Simulation summary

When HgPt (P4/mmm) is measured, the volume is 16.88 Å³/atom (diffraction). PBE0 gives HgPt (space group P4/mmm) an average volume per atom of 17.6 A^3/atom.
In experiments on KSbSe2 (P-1), the volume is 30.48 Å³/atom (diffraction). LAK gives KSbSe2 (space group P-1) (remark: it relaxed far from the starting structure) an average volume per atom of 33.6 A^3/atom.
Measurements on B6ClK3O10 (R3m) find a volume of 12.99 Å³/atom (296 K, diffraction). r2SCAN+rVV10 gives B6ClK3O10 (space group R3m) an average volume per atom of 12.8 A^3/atom.
PBE0 predicts that AlCTi2 MAX phase (space group P63/mmc) has an average volume per atom of 13.7 A^3/atom.
In experiments on BiIO4 (Pca21), the volume is 14.96 Å³/atom (296 K, diffraction). PBEsol gives BiIO4 (space group Pca21) an average volume per atom of 14.6 A^3/atom.
HSE06 predicts that C2LaNi (space group Amm2) has an average volume per atom of 13.8 A^3/atom.
When Cu2La (P6/mmm) is measured, the volume is 20.81 Å³/atom (diffraction). HSEsol predicts that Cu2La (space group P6/mmm) has an average volume per atom of 20.4 A^3/atom.
Experimentally, GaTe2Tl (I4/mcm) has a volume of 30.48 Å³/atom (diffraction). r2SCAN+rVV10 gives GaTe2Tl (space group I4/mcm) an average volume per atom of 30.6 A^3/atom.